| formula | space group | case | theory | result | experiment |
|---|---|---|---|---|---|
| monoclinic CHN$_5$O$_3$ | Cc | - | SevenNet-0+D3(BJ) (machine-learned potential) | energy of formation -0.02 eV per atom | - |
| wurtzite gallium phosphide | P6$_3$mc | +3.38% [1$\bar{1}$00]/[11$\bar{2}$0] shear strain | r²SCAN | computed smallest direct gap 1.600 eV | GaP (wurtzite, P63mc): band gap 2.13 eV (nanostructure, 4 K) |